OsC₂ in Pmmn, no. 59 was studied in r2SCAN, where its DOS near EF (about ±0.4 eV) equals 0.281 states/eV per atom, its orientationally averaged unscreened plasma frequency equals 4.985 eV and its ρ × λ (directional average) equals 14.23 10⁻¹⁶ Ω m².
rock-salt NbC in Fm3̄m, no. 225 was studied in LDA (remark: doubtful), where its DOS near EF (about ±0.4 eV) equals 0.350 states/eV per atom.
Within r2SCAN, AlB2-type ZrB₂ in P6/mmm, no. 191 is found to have a DOS near EF (about ±0.4 eV) of 0.095 states/eV per atom.
rhombohedral Bi was studied in LDA (remark: doubtful), where its DOS near EF (about ±0.4 eV) equals 0.186 states/eV per atom.
HfScB₄ in Pmmm, no. 47 was studied in PBE, where its DOS near EF (about ±0.4 eV) equals 0.200 states/eV per atom and its alloy formation enthalpy from the P6/mmm parent compounds HfB₂ and ScB₂ equals -17.94 meV/atom.
Within LAK, cubic ZrC is found to have a DOS near EF (about ±0.4 eV) of 0.125 states/eV per atom.
Within SCAN, SrPb in P4/mmm is found to have a DOS near EF (about ±0.4 eV) of 0.453 states/eV per atom.
Within LDA, L12 TiRh₃ is found to have a DOS near EF (about ±0.4 eV) of 0.876 states/eV per atom, a shear modulus (VRH average) of 150.7 GPa, a polycrystalline Young's modulus (Hill) of 382.6 GPa, a single-crystal elastic constant C11 of 411.7 GPa, a single-crystal elastic constant C12 of 209.0 GPa and a single-crystal elastic constant C44 of 196.7 GPa.
Sc₄Ag₃Rh in Im3̄m, no. 229 was studied in PBEsol, where its DOS near EF (about ±0.4 eV) equals 0.819 states/eV per atom, its shear modulus (VRH average) equals 38.70 GPa, its polycrystalline Young's modulus (Hill) equals 103.5 GPa, its highest Gamma-point phonon wavenumber of the calculated cell equals 239.5 cm⁻¹, its alloy formation enthalpy from the Pm3̄m parent compounds ScRh and ScAg equals 36.64 meV/atom and its polycrystalline Poisson's ratio ν (Hill average) equals 0.337.
fcc Ca in Fm3̄m, no. 225 was studied in PBE (remark: doubtful: the average over energy may be far from the value at the Fermi level itself, and can even change the other way), where its DOS near EF (about ±0.4 eV) equals 1.174 states/eV per atom.
Within PBE, L1₂-ordered AgPd₃ is found to have a DOS near EF (about ±0.4 eV) of 0.972 states/eV per atom.
L12 Pt₃Zn was studied in rSCAN, where its DOS near EF (about ±0.4 eV) equals 0.736 states/eV per atom.
Experimentally, TiN (Fm-3m) has a plasma energy of 7 eV. osbornite (TiN) was studied in PBEsol, where its DOS near EF (about ±0.4 eV) equals 0.402 states/eV per atom, its orientationally averaged unscreened plasma frequency equals 7.912 eV and its ρ × λ (directional average) equals 5.961 10⁻¹⁶ Ω m².
Within PBEsol, Y₃ScB₈ in P6/mmm, no. 191 is found to have a DOS near EF (about ±0.4 eV) of 0.337 states/eV per atom, a shear modulus (VRH average) of 165.7 GPa, a polycrystalline Young's modulus (Hill) of 379.2 GPa, a single-crystal elastic constant C11 of 403.4 GPa, a single-crystal elastic constant C12 of 47.35 GPa and a single-crystal elastic constant C13 of 86.87 GPa.
ZrNbC2 in P4/mmm was studied in WC, where its DOS near EF (about ±0.4 eV) equals 0.303 states/eV per atom.
HfZrC₂ in P4/mmm, no. 123 was studied in PBE, where its DOS near EF (about ±0.4 eV) equals 0.151 states/eV per atom and its alloy formation enthalpy from the Fm3̄m parent compounds ZrC and HfC equals 1.686 meV/atom.
ZrScCo₄Si₄ in Cmmm, no. 65 was studied in PBEsol, where its DOS near EF (about ±0.4 eV) equals 0.573 states/eV per atom, its shear modulus (VRH average) equals 106.7 GPa, its polycrystalline Young's modulus (Hill) equals 268.6 GPa, its highest Gamma-point phonon wavenumber of the calculated cell equals 502.9 cm⁻¹, its alloy formation enthalpy from the I4/mmm parent compounds ScCo₂Si₂ and ZrCo₂Si₂ equals 1.696 meV/atom and its polycrystalline Poisson's ratio ν (Hill average) equals 0.259.
ZrTi3N4 in Pm-3m was studied in LDA, where its DOS near EF (about ±0.4 eV) equals 0.412 states/eV per atom and its alloy formation enthalpy from the Fm3̄m parent compounds TiN and ZrN equals 77.65 meV/atom.
In experiments on Sn (Fd-3m), the C11 is 69 GPa (cubic, single crystal), the C12 is 29.3 GPa (gray tin, 300 K) and the C44 is 36.2 GPa (semiconducting form). In experiments on Sn (tetragonal, I41/amd), the shear modulus is 20.4 GPa (polycrystal) and the Young's modulus is 49.9 GPa. gray tin (Sn) was studied in PBEsol, where its DOS near EF (about ±0.4 eV) equals 0.089 states/eV per atom, its shear modulus (VRH average) equals 21.54 GPa, its polycrystalline Young's modulus (Hill) equals 55.11 GPa, its single-crystal elastic constant C11 equals 62.01 GPa, its single-crystal elastic constant C12 equals 31.37 GPa and its single-crystal elastic constant C44 equals 27.07 GPa.
Within PBEsol, V in Im3̄m, no. 229 is found to have a DOS near EF (about ±0.4 eV) of 1.573 states/eV per atom.
NbIr3 in Pm-3m was studied in PBEsol, where its DOS near EF (about ±0.4 eV) equals 0.416 states/eV per atom, its shear modulus (VRH average) equals 227.8 GPa, its polycrystalline Young's modulus (Hill) equals 561.2 GPa, its single-crystal elastic constant C11 equals 580.6 GPa, its single-crystal elastic constant C12 equals 233.3 GPa and its single-crystal elastic constant C44 equals 273.1 GPa.
Experiment gives ZrN (Fm-3m) a plasma energy of 8.07 eV (at room temperature, by spectroscopic ellipsometry, on an epitaxial film). rock-salt ZrN in Fm-3m was studied in PBEsol, where its DOS near EF (about ±0.4 eV) equals 0.321 states/eV per atom, its orientationally averaged unscreened plasma frequency equals 8.923 eV and its ρ × λ (directional average) equals 6.580 10⁻¹⁶ Ω m².
Within PBE, rock-salt ScN in Fm-3m is found to have a DOS near EF (about ±0.4 eV) of 0.034 states/eV per atom, a shear modulus (VRH average) of 156.6 GPa, a polycrystalline Young's modulus (Hill) of 372.6 GPa, a single-crystal elastic constant C11 of 389.7 GPa, a single-crystal elastic constant C12 of 105.1 GPa and a single-crystal elastic constant C44 of 167.0 GPa.
Within RPBE, IrRhAl₂ in P4/mmm, no. 123 (superlattice period 1 + 1) is found to have a DOS near EF (about ±0.4 eV) of 0.292 states/eV per atom, a shear modulus (VRH average) of 92.32 GPa, a polycrystalline Young's modulus (Hill) of 240.6 GPa, an orientationally averaged unscreened plasma frequency of 4.409 eV, an ωp (basal plane) of 4.458 eV and a c-axis Drude plasma frequency of 4.308 eV.
hexagonal close-packed Li was studied in LDA, where its DOS near EF (about ±0.4 eV) equals 0.470 states/eV per atom.
A15 Nb3Ga in Pm-3n was studied in PBE, where its DOS near EF (about ±0.4 eV) equals 1.267 states/eV per atom.
Within PBE, Ti₂CN in P4/mmm, no. 123 is found to have a DOS near EF (about ±0.4 eV) of 0.309 states/eV per atom.
Mg₄Ag₄Sb₃As in P4̄3m, no. 215 was studied in LDA, where its DOS near EF (about ±0.4 eV) equals 0.147 states/eV per atom and its alloy formation enthalpy from the F4̄3m parent compounds MgAgSb and MgAgAs equals 8.228 meV/atom.
NbMo in Pm-3m was studied in RPBE, where its DOS near EF (about ±0.4 eV) equals 0.665 states/eV per atom.
Within revPBE, LiMg₇ in P6̄m2, no. 187 is found to have a DOS near EF (about ±0.4 eV) of 0.371 states/eV per atom.
Ta in Im3̄m, no. 229 was studied in PBE, where its DOS near EF (about ±0.4 eV) equals 1.324 states/eV per atom.
Within PBE, face-centered cubic Pd (remark: doubtful) is found to have a DOS near EF (about ±0.4 eV) of 1.671 states/eV per atom.